{"compound": "Ir7Li6Te14", "space_group": "P-3m1", "method": "r²SCAN+D4", "area-normalized exfoliation energy [meV/Å²]": 40.8, "E_exf (no vdW term) [meV/Å²]": 21.4}
{"compound": "θ-Al2O3", "space_group": "C2/m", "system": "ion: Cu, by: interstitial, directions: 1", "method": "r²SCAN (on a learned potential's structures, which DFT didn't relax again where its forces were small, with any size correction from that potential's own relaxations)", "Em (Cu_i, lowest-barrier path) [eV]": 0.03}
{"compound": "AsGe", "space_group": "C2/m", "method": "HSE06", "theoretical electronic band gap [eV]": 1.46, "observed": "band gap = 0.8 eV (monoclinic layered, single crystal, 77 K, scanning tunnelling spectroscopy)"}
{"compound": "HoWO4Cl", "space_group": "P4/nmm", "system": "(001) surface", "method": "r2SCAN", "surface energy per unit area [J/m2]": 0.32}
{"compound": "Cs2O10Ti3Y2", "space_group": "P-1", "method": "r²SCAN+U+rVV10", "average volume per atom [Å3/atom]": 13.9}
{"compound": "CrNaO16ReRu2Sr3", "space_group": "P-4m2", "method": "r2SCAN", "average volume per atom [Å3/atom]": 16.1}
{"compound": "Nb2PdSe6", "space_group": "C2/m", "method": "r²SCAN+rVV10", "interlayer sliding barrier [meV/Å²]": 5.07, "barrier height for layer gliding (at the higher-barrier gap where there are two) [meV/Å²]": 5.07}
{"compound": "TlCu7Al6O14", "space_group": "R-3", "method": "HSE06", "theoretical electronic band gap [eV]": 2.69}